compound & space group & case & measured & theory & remark & result \\
\hline
Tl$_{2}$LiMnH$_{6}$ & P$\bar{3}$m1, #164 & - & - & r2SCAN & - & second-order elastic constant C$_{44}$ 5.53 GPa; largest atomic spin magnetic moment 1.712 μB; ν (Hill average) 0.329; longitudinal wave velocity of the polycrystalline aggregate 2.231 km/s; isotropic aggregate V$_{S}$ 1.126 km/s; Θ$_{D}$ (elastic) 160.4 K \\
Mg$_{2}$RhAu(110) slab & P4/mmm, #123 & thickness t = 11.4 Å & - & HISS+SOC & doubtful: it includes the strain energy of another functional's geometry & specific surface energy 1.3 J/m² \\
SnB$_{2}$O$_{3}$F$_{2}$ & P31m, #157 & - & band gap 5.1 eV (powder, UV-vis reflectance) & HISS & - & calculated maximum bandgap in the neighbourhood of the Fermi energy 6.315 eV; calculated highest occupied to lowest unoccupied eigenvalue gap 6.315 eV \\
CsPdBr$_{3}$(010) slab & C2/m, #12 & thickness t = 16.1 Å & - & PBEsol & - & ionization energy 6.1 eV \\
Au4In7Bi & P-43m & Sb substituting for Bi, 1 in 4 & - & r2SCAN & - & a-axis length 6.637 Å; average of the 10 shortest interatomic distances from the doping site 3.148 Å; volume change per atom -0.415 % \\
Zr$_{3}$NbCu$_{2}$ & P4/mmm, #123 & substitutional tantalum on the niobium site, sublattice concentration 1/4 & - & r2SCAN & doubtful: the k-mesh, or the interpolation on it, may be too coarse & a-axis length 3.231 Å; c lattice constant 10.60 Å; average of the 14 shortest interatomic distances from the doping site 3.138 Å \\
BrCl5Rb2Ru(100) surface & I4mm & 14.1 Å thick & - & r2SCAN & - & ionization energy 6.1 eV \\
Sc3Rh4Cu & R-3m & neutral Rh-on-Sc antisite (8-fold site), 32-atom cell & - & r2SCAN & - & average nearest-neighbor outward relaxation at the defect site -0.005 Å; maximum host-atom displacement 0.066 Å \\
Pt$_{5}$In & P$\bar{6}$2m, #189 & - & - & r²SCAN+rVV10 & - & electronic DOS in a window of about ±0.4 eV centered on the Fermi energy 0.965 states/eV per atom \\
Ti$_{4}$C$_{2}$SSe & P$\bar{6}$m2, #187 & substitutional chlorine on the sulfur site, sublattice concentration 1/4 & - & r2SCAN & - & ΔE$_{sub}$ 1.0 eV \\
NaLiMnI$_{2}$Br$_{2}$ & C2, #5 & - & - & vdW-DF-C09 & doubtful & CBM effective mass 8.89 m_0 \\
Sb2Se3 & P21/c & sheet, 2 layers & Sb2Se3 (orthorhombic, Pbnm setting, Pnma): ionisation energy 5.13 eV ((100) face, XPS valence band edge and secondary electron cut-off) & r²SCAN+D3(BJ) & - & ionization energy 5.4 eV \\